Calculated properties

Crystal & Space group & experiment & Theory & Remark & Result \\
\hline
monoclinic YCoNi3Sn & No. 10 & - & r2SCAN & doubtful: a missing or small moment may come from starting with too little spin, or none & theoretical density 8.219 g cm⁻³; average nearest-neighbor distance ⟨d_NN⟩ 2.500 angstrom; a 4.986 angstrom; b-axis lattice constant 4.060 angstrom; unit-cell parameter c 5.042 angstrom; lattice angle β of the conventional cell 118.8 deg \\
LiScSe2 & P-3m1 & - & r2SCAN & - & theoretical density 4.221 g cm⁻³; average nearest-neighbor distance ⟨d_NN⟩ 2.729 angstrom; a 3.827 angstrom; unit-cell parameter c 6.510 angstrom; average Se-site bond length (6 nearest neighbors) 2.744 angstrom \\
GaAlS2 & P-6m2 & - & HSE06+D3 & - & theoretical density 3.031 g cm⁻³; average nearest-neighbor distance ⟨d_NN⟩ 2.314 angstrom; a 3.565 angstrom; unit-cell parameter c 16.01 angstrom; average S-site bond length (3 nearest neighbors) 2.314 angstrom \\
orthorhombic ScInO3 & No. 62 & - & HSE06 & - & theoretical density 5.788 g cm⁻³; average nearest-neighbor distance ⟨d_NN⟩ 2.056 angstrom; a 5.514 angstrom; b-axis lattice constant 8.239 angstrom; unit-cell parameter c 5.248 angstrom; mean separation ⟨d⟩ between indium and its 6 closest neighbors 2.165 angstrom \\
trigonal ZrTi2Ni3Si3 & No. 156 & - & HSE06 & - & theoretical density 5.599 g cm⁻³; average nearest-neighbor distance ⟨d_NN⟩ 2.384 angstrom; a 3.964 angstrom; unit-cell parameter c 9.750 angstrom; average Ni-site bond length (8 nearest neighbors) 2.431 angstrom \\
SrPb2Te3 & P-3m1 & - & r2SCAN & - & theoretical density 6.801 g cm⁻³; average nearest-neighbor distance ⟨d_NN⟩ 3.293 angstrom; a 4.667 angstrom; unit-cell parameter c 11.45 angstrom; average Pb-site bond length (6 nearest neighbors) 3.285 angstrom \\
orthorhombic BeCd2Zn2Te5 & No. 44 & - & r2SCAN & - & theoretical density 5.580 g cm⁻³; average nearest-neighbor distance ⟨d_NN⟩ 2.645 angstrom; a 4.352 angstrom; b-axis lattice constant 4.352 angstrom; unit-cell parameter c 31.51 angstrom; average Be-site bond length (4 nearest neighbors) 2.532 angstrom \\
cubic barium lutetium tantalate & No. 225 & a = 8.376 Å (diffraction) & HSE06 & - & theoretical density 8.188 g cm⁻³; average nearest-neighbor distance ⟨d_NN⟩ 2.206 angstrom; a 8.384 angstrom; average Ta-site bond length (6 nearest neighbors) 1.990 angstrom \\
tetragonal HgZnTe2 & No. 122 & - & r2SCAN & - & theoretical density 6.812 g cm⁻³; average nearest-neighbor distance ⟨d_NN⟩ 2.699 angstrom; a 6.352 angstrom; unit-cell parameter c 12.60 angstrom; average Hg-site bond length (4 nearest neighbors) 2.840 angstrom \\
orthorhombic Mg2ZnTe3 & No. 36 & - & PBEsol & - & theoretical density 4.359 g cm⁻³; average nearest-neighbor distance ⟨d_NN⟩ 2.685 angstrom; a 13.43 angstrom; b-axis lattice constant 7.744 angstrom; unit-cell parameter c 7.281 angstrom; mean separation ⟨d⟩ between zinc and its 4 closest neighbors 2.637 angstrom \\
tetragonal AuAlSe2 & No. 84 & - & r2SCAN & - & theoretical density 5.415 g cm⁻³; average nearest-neighbor distance ⟨d_NN⟩ 2.432 angstrom; a 6.099 angstrom; unit-cell parameter c 6.296 angstrom; average Au-site bond length (2 nearest neighbors) 2.435 angstrom \\
orthorhombic LaSrSb2As2 & No. 38 & - & PBEsol & - & theoretical density 6.340 g cm⁻³; average nearest-neighbor distance ⟨d_NN⟩ 2.945 angstrom; a 4.301 angstrom; b-axis lattice constant 4.367 angstrom; unit-cell parameter c 17.29 angstrom; average La-site bond length (10 nearest neighbors) 3.246 angstrom \\
tetragonal CdPt5P & No. 123 & - & r2SCAN & - & theoretical density 16.90 g cm⁻³; average nearest-neighbor distance ⟨d_NN⟩ 2.531 angstrom; a 3.935 angstrom; unit-cell parameter c 7.101 angstrom; average Cd-site bond length (12 nearest neighbors) 2.857 angstrom \\
triclinic LiCuGa2SeS3 & No. 1 & - & HSE06 & - & theoretical density 3.963 g cm⁻³; average nearest-neighbor distance ⟨d_NN⟩ 2.325 angstrom; a 5.488 angstrom; b-axis lattice constant 5.544 angstrom; unit-cell parameter c 6.544 angstrom; mean separation ⟨d⟩ between selenium and its 4 closest neighbors 2.442 angstrom \\
orthorhombic Ti2Rh2Co3Ni & No. 69 & - & r2SCAN & - & theoretical density 9.177 g cm⁻³; average nearest-neighbor distance ⟨d_NN⟩ 2.569 angstrom; a 7.217 angstrom; b-axis lattice constant 7.315 angstrom; unit-cell parameter c 7.363 angstrom; mean separation ⟨d⟩ between cobalt and its 12 closest neighbors 2.580 angstrom \\
tetragonal MgCdPt2In2 & No. 115 & - & r2SCAN & - & theoretical density 9.794 g cm⁻³; average nearest-neighbor distance ⟨d_NN⟩ 2.744 angstrom \\
monoclinic NiPt5Cu4Ga2 & No. 12 & - & r2SCAN & - & theoretical density 14.74 g cm⁻³; average nearest-neighbor distance ⟨d_NN⟩ 2.597 angstrom; a 7.881 angstrom; b-axis lattice constant 7.002 angstrom; unit-cell parameter c 6.151 angstrom; lattice angle β of the conventional cell 108.6 deg \\
hexagonal ZrNbRuC & No. 187 & - & r2SCAN & - & theoretical density 8.444 g cm⁻³; average nearest-neighbor distance ⟨d_NN⟩ 2.364 angstrom; a 3.146 angstrom; unit-cell parameter c 13.64 angstrom; average Ru-site bond length (12 nearest neighbors) 2.956 angstrom \\
InAsO4 & I41/amd & - & r2SCAN & - & theoretical density 5.772 g cm⁻³; average nearest-neighbor distance ⟨d_NN⟩ 1.782 angstrom; a 6.847 angstrom; unit-cell parameter c 6.227 angstrom \\
trigonal Cs2Sn2PSb & No. 156 & - & HSE06 & - & theoretical density 4.823 g cm⁻³; average nearest-neighbor distance ⟨d_NN⟩ 3.082 angstrom; a 4.302 angstrom; unit-cell parameter c 14.09 angstrom; average first-shell bond length around the Cs site 3.983 angstrom \\
orthorhombic InGaAl2N4 & No. 25 & - & r2SCAN & - & theoretical density 5.181 g cm⁻³; average nearest-neighbor distance ⟨d_NN⟩ 1.936 angstrom; a 3.211 angstrom; b-axis lattice constant 6.463 angstrom; unit-cell parameter c 4.548 angstrom; average In-site bond length (4 nearest neighbors) 2.131 angstrom \\
CrSe2 & Cmcm & - & rVV10 & - & theoretical density 5.871 g cm⁻³; average nearest-neighbor distance ⟨d_NN⟩ 2.456 angstrom; mean separation ⟨d⟩ between selenium and its 3 closest neighbors 2.456 angstrom \\
tetragonal In2CuO4 & No. 139 & - & r2SCAN & - & theoretical density 7.406 g cm⁻³; average nearest-neighbor distance ⟨d_NN⟩ 1.957 angstrom; a 3.698 angstrom; unit-cell parameter c 11.71 angstrom; average In-site bond length (9 nearest neighbors) 2.512 angstrom \\
rhombohedral Ta2PtAg3 & No. 166 & - & r2SCAN & - & theoretical density 14.21 g cm⁻³; average nearest-neighbor distance ⟨d_NN⟩ 2.751 angstrom; a 5.184 angstrom; unit-cell parameter c 13.26 angstrom; average Ag-site bond length (6 nearest neighbors) 2.618 angstrom \\